Simulation summary

| compound | symmetry | system | functional | remark | result | experimental value |
|---|---|---|---|---|---|---|
| tetragonal gamma-lithium metaaluminate | - | - | GGA-PBE | - | unit cell dimension a 5.220 Å; lattice parameter c 6.298 Å | a = 5.169, c = 6.267 Å (γ) |
| ScZnInO₄ | R3m, #160 | - | GGA-PBE | - | formation enthalpy -2.17 eV atom⁻¹ | - |
| baddeleyite-type hafnium dioxide | - | (001) facet, 7.8 Å thick | GGA-PBEsol | - | ionization energy 7.25 eV | - |
| TaMoS₄ | C2/m, #12 | - | PBE+D3(BJ) | - | average layer-to-layer distance 5.963 Å | - |
| MoAl5 | R-3c | neutral Mo-on-Al antisite (next to 10 Al and 2 Mo), 48-atom cell, Al-rich | PET-OMAD-S (machine-learned potential) | - | defect formation energy 2.03 eV | - |
| Cd2In2AlGaO8 | R3m | - | GGA-PBEsol | doubtful | directionally averaged hole effective mass (harmonic mean) 1.527 m_e | - |
| A15 Zr3Sn | Pm-3n | - | GGA-PBEsol | - | D(E) averaged from about 0.4 eV below to about 0.4 eV above EF 1.260 states/eV per atom | - |
| Hf2Sn2Te3SSe4 | - | sheet | DFT-LDA | - | D(E) averaged from about 0.4 eV below to about 0.4 eV above EF 0.315 states/eV per atom | - |
| 4H-SiC | P63mc | Al substituting for Si (site 2 of 2), 1 in 16 | MS2 | doubtful: it includes the strain energy of another functional's geometry | substitution energy E_sub 1.72 eV | - |
| Sc₂YInAl₂N₆ | P1, #1 | - | GGA-PBE | - | isotropic shear modulus μ (Hill approximation) 54.92 GPa; VRH-averaged elastic modulus E 146.0 GPa; maximum phonon frequency at Γ (simulation cell) 683.7 cm^-1; energy of mixing ΔE_mix (reference states: ScInAlN₃ and ScYAlN₃, both in space group Cc) 4.525 meV per atom; directionally averaged hole effective mass (harmonic mean) 2.074 m_e | - |
| ordered Hf₀.₃₇₅Ti₀.₆₂₅Si | Pm, #6 | Al(Si) (site 8 of 8), with 12.5% aluminum | GGA-PBEsol | - | D(E) averaged from about 0.4 eV below to about 0.4 eV above EF 0.396 states/eV per atom | - |
| α-cristobalite silicon dioxide | - | - | HSE06@PBE | - | theoretical Eg^dir 7.263 eV | SiO2 (P42/mnm): optical gap 8.75 eV (single crystal, 290 K, optical absorption threshold) |
| BiSbTe₃ | - | two-dimensional (2D) nanosheet | GGA-PBEsol | - | unit cell dimension a 4.278 Å; unit-cell edge length b 7.425 Å; vertical distance between the top and bottom atoms 7.465 Å | - |
| gamma-indium(II) selenide | R3m, #160 | - | PBE+D3(BJ) | - | volume per atom 29.3 Å^3/atom | - |
| antimony oxysulfide (Sb₂OS₂) | - | two-dimensional (2D) nanosheet | GGA-PBEsol | - | theoretical band-gap energy 1.79 eV | - |
| ordered Ba₀.₅Sr₀.₅Cd₂P₂ | C2/m, #12 | neutral Cuᵢ, 30-atom host supercell, chemical potentials taken from the elemental phases | GGA-PBEsol | - | defect formation energy 1.61 eV | - |
| ordered GaAl₀.₂₅In₀.₇₅O₃ | R3, #146 | - | MACE-MPA-0 (machine-learned potential) | - | volume per atom 11.0 Å^3/atom | - |
| Cd₃Hg₃Se₂STe₃ | Cm, #8 | - | GGA-PBEsol | - | formation enthalpy -0.29 eV atom⁻¹ | - |
| LaYAg₂W₄O₁₆ | C2, #5 | - | GGA-PBE | - | theoretical band-gap energy 2.79 eV | - |
| HfVTe₄ | P2/m, #10 | two-dimensional (2D) nanosheet, 2 layers thick | GGA-PBE | - | D(E) averaged from about 0.2 eV below to about 0.2 eV above EF 0.494 states/eV per atom; spin polarization near the Fermi level 54.25 %; maximum site-projected spin moment 1.449 μB | - |
| B-Ta2O5 | C2/c | (001) surface, 8.1 Å film | PET-OMAD-S (machine-learned potential) | - | E_surf 1.64 J/m² | - |
| K3BiO3 | P213 | Cd substituting for Bi, 1 in 4 | GGA-PBEsol | - | substitution energy E_sub 3.10 eV | - |
| B1 potassium fluoride | - | (001) facet, 10.6 Å thick | r²SCAN | - | theoretical Eg^dir 6.059 eV | bulk KF (Fm-3m): band gap 10.8 eV |
| PdAu | R3̄m, #166 | (112̄0) facet, 8.4 Å thick | DFT-LDA | - | D(E) averaged from about 0.2 eV below to about 0.2 eV above EF 1.037 states/eV per atom | - |